Calculated properties

We ran DFT-PBE on PbSi2C2Sn in Imm2 and found that its E_form is 0.34 eV per atom.
Experiment gives AlN (F-43m) a highest zone-centre phonon of 646 cm⁻¹ (film, infrared spectroscopic ellipsometry). We ran DFT-PBE on AlN (aluminium nitride) (-0.75% biaxial strain in the (0001) plane) (remark: without LO-TO splitting) and found that its ω_max(Γ) is 714 1/cm.
When PbGe3 in P-4m2 is calculated with SevenNet-l3i5 (machine-learned potential), the lowest optical-branch frequency at the BZ center (negative for an imaginary mode) is 51.84 1/cm.
When Hf2CAl in Imm2 is calculated with MACE-MPA-0 (machine-learned potential) (remark: without LO-TO splitting), the ω_max(Γ) is 358 1/cm.
We ran DFT-PBEsol on vacancy-ordered double perovskite rubidium hexabromostannate(IV) in Fm-3m (on the lattice of K2SnBr6) and found that its Poisson's ratio (Voigt–Reuss–Hill average) is 0.292, its longitudinal sound speed in the polycrystalline material is 2.425 km s⁻¹, its aggregate shear-wave velocity VS is 1.315 km s⁻¹ and its Debye temperature (elastic) is 137.0 K.
In experiments on unstrained GaAs (F-43m), the volume is 22.59 Å³/atom (diffraction). When GaAs (gallium monoarsenide) (+1.5% biaxial strain in the (001) plane) is calculated with DFT (r2SCAN), the mean atomic volume is 23.1 Å3/atom.
We ran DFT (LDA) on Sc3Si2N3O4 in I-4m2 (at 7.5 GPa) and found that its calculated VBM–CBM gap is 1.38 eV.
When Co3RhAl4 in Im-3m (on the lattice of Ru3RhAl4) is calculated with DFT-PBE, the highest spin moment of any atom is 0.000 Bohr magnetons, the Poisson's ratio (Voigt–Reuss–Hill average) is 0.239, the longitudinal sound speed in the polycrystalline material is 5.779 km s⁻¹, the aggregate shear-wave velocity VS is 3.385 km s⁻¹, the Debye temperature (elastic) is 469.1 K and the spin polarization near EF is 15.89 %.
When PtNiGe2 in P21/m (-1.5% biaxial strain in the (001) plane) is calculated with DFT-PBEsol, the mean atomic volume is 14.5 Å3/atom.
We ran DFT-PBEsol on Al5Co2MnPtNi in Pm and found that its mean atomic volume is 12.1 Å3/atom.
We ran DFT-PBEsol on TaTi3Si4 in Pmmm (-1.6% uniaxial strain along [100]) and found that its mean atomic volume is 14.4 Å3/atom.
We ran SevenNet-0 (machine-learned potential) on NbW2CN2 in P3m1 and found that its E_form is -0.26 eV per atom.
We ran DFT (LDA) on GeSiCSn in R3m and found that its E_form is 0.22 eV per atom.
We ran PET-OMAD-S (machine-learned potential) on NbAl2 in I4/mmm (at 3 GPa) and found that its lowest optical-branch frequency at the BZ center (negative for an imaginary mode) is 250.3 1/cm.
When BaSnHf2O6 in P4/mmm is calculated with SevenNet-l3i5 (machine-learned potential), the mean atomic volume is 14.5 Å3/atom.
When a nanosheet of ordered SnS1.25Se0.75 (-0.5% uniaxial strain in its plane, at right angles to a shortest lattice vector) is calculated with HSEsol (remark: doubtful), the electron affinity χ is 4.92 eV.
We ran DFT-PBE on TaWC2 in R-3m (+2.4% uniaxial strain along [0001]) and found that its strain averaged over the two transverse directions is -0.689 %.
We ran HSE06@PBE on a nanosheet of GaSbBr6 (+3% biaxial strain in its plane) and found that its ionization potential (IP) is 7.37 eV.
When a nanosheet of GeS (germanium(II) sulfide) (+3% biaxial strain in its plane) is calculated with DFT-PBEsol, the ionization potential (IP) is 5.23 eV.
When a nanosheet of TiSnS2Se2 is calculated with DFT-PBEsol, the E_form is -0.74 eV per atom.
We ran HSEsol on HfTi2VO8 in Pm and found that its net magnetic moment μ is 0.08 μ_B/atom.
We ran SevenNet-0 (machine-learned potential) on ordered Mg0.5Zn0.5O in P3m1 and found that its mean atomic volume is 12.3 Å3/atom.
When ZrMoSiN in R3m (on the lattice of ZrNbSiN) is calculated with DFT (LDA), the mean NN distance is 2.279 angstrom and the average of the 3 shortest interatomic distances from the Mo site is 2.139 angstrom.
We ran DFT-PBE on Ti2CoCu in P4/mmm (+2% biaxial strain in the (100) plane, other dimensions held) and found that its electronic DOS in a window of about ±0.2 eV centered on the Fermi energy is 1.216 states/eV per atom, its spin polarization near EF is 10.18 %, its highest spin moment of any atom is 0.863 Bohr magnetons, its E_strain is 9.882 meV per atom and its half-trace of the in-plane stress tensor (compression negative) is 5.642 GPa.